DFT results

RPBE predicts that NbMoN2 (#194) (biaxially strained by +3% in the (0001) plane) has a density of states within about 0.2 eV of the Fermi level of 0.378 states/eV per atom. MACE-MPA-0 (machine-learned potential) predicts that cubic perovskite YAlO3 (Pm-3m) has a longitudinal speed of sound in a polycrystal of 8.245 km/s, a transverse speed of sound in a polycrystal of 4.905 km/s and an elastic Debye temperature of 744.9 K. In the lab, YAlO3 (Pnma) shows a longitudinal speed of sound of 8.127 km/s (isotropic value from measured K). In the lab, YAlO3 (perovskite structure, Pnma) shows a transverse speed of sound of 4.57 km/s (polycrystal). GLLB-SC gives magnesite (MgCO3) a computed smallest direct gap of 8.906 eV. GGA-PBE predicts that Ga2AlInSb4 (Pmm2) (+4.5% uniaxial strain along [010]) has a lattice constant a of 4.481 Å, a lattice constant b of 18.89 Å, a lattice constant c of 6.121 Å, a density of 4.926 g/cm³, a mean distance to the nearest neighbour of 2.735 Å and a shortest distance from Ga to its first shell of neighbours of 2.698 Å. WC gives ordered Hf0.75Zr0.25O2 (#10) (pressure: 3 GPa) a hole mass (harmonic mean over directions) of 1.886 m_e. PBE+D3(BJ) gives 2H-ZnSe (biaxially strained by +0.75% in the (0001) plane) a volume of 22.9 Å³/atom. Measurements on unstrained ZnSe (P63mc) find a volume of 22.39 Å³/atom (diffraction). r²SCAN gives TaP (P-6m2) (+2.4% biaxial strain in the (0001) plane) a volume of 16.3 Å³/atom. Stillinger-Weber (force field) predicts that ordered ZnS0.5Te0.5 (#115) has a lowest optical phonon at the zone centre (negative if imaginary) of 121.1 cm⁻¹. vdW-DF-cx gives MoSSe (#156) (remark: doubtful: it includes the strain energy of another functional's geometry) a formation energy of -0.88 eV/atom. GGA-PBEsol predicts that Hf2TiGeO8 (#3) (-0.75% [001] uniaxial strain) (remark: doubtful) has a hole mass (harmonic mean over directions) of 2.282 m_e. r²SCAN predicts that CaBe2As2 (#164) (-2% [0001] uniaxial strain) has a lowest optical phonon at the zone centre (negative if imaginary) of 96.92 cm⁻¹. r²SCAN predicts that LiBiV2O7 (#5) (remark: doubtful) has a mean electron effective mass of 2.15 m_e. PBE+U gives Gd2Ni2Cd (#127) a largest spin moment on one atom of 6.960 μB. GGA-PBE gives RbKNb2O6 (#123) (+1.6% [001] uniaxial strain) a mean electron effective mass of 0.37 m_e. PBE+D3(BJ) gives TaMoS2Se2 (#156) (+3% (0001) biaxial strain, out-of-plane dimension fixed) (remark: doubtful: the average over energy may be far from the value at the Fermi level itself, and can even change the other way) a density of states within about 0.4 eV of the Fermi level of 0.373 states/eV per atom. CHGNet 0.3.0 (machine-learned potential) predicts that 2H-Si (-1.2% [1-100] uniaxial strain) has an energy relative to the unstrained cell of 1.171 meV/atom and a uniaxial stress, positive in tension of -1.467 GPa. r²SCAN predicts that C14 Laves phase NbFe2 (#194) has a density of states within about 0.4 eV of the Fermi level of 0.968 states/eV per atom, a spin polarisation near the Fermi level of 23.87 % and a largest spin moment on one atom of 2.438 μB. GGA-PBE gives Ag2AuNbO4 (P-6m2) a volume of 15.1 Å³/atom. GGA-PBEsol predicts that Ag2CoAl (#156) (pressure: 2.5 GPa) has a computed band gap of 0.00 eV. GGA-PBE predicts that Bi2Te3 (R-3m) (remark: doubtful: the gap is so narrow that the bands may be inverted) has a mean electron effective mass of 0.09 m_e. Experiment gives it an electron mass of 0.58 m_e (tetradymite, density-of-states). GGA-PBE predicts that InGa5P6 (#8) has a volume of 22.2 Å³/atom. RPBE predicts that InBAlN3 (P21) has a hole mass (harmonic mean over directions) of 0.969 m_e. MACE-MPA-0 (machine-learned potential) gives InGaS3 (#148) (+1.5% [0001] uniaxial strain) a volume of 20.8 Å³/atom. DFT-LDA predicts that NbSn2S3Se3 (#156) (biaxially strained by -3% in the (0001) plane) (remark: doubtful: it includes the strain energy of another functional's geometry) has an energy relative to the unstrained cell of 12.21 meV/atom.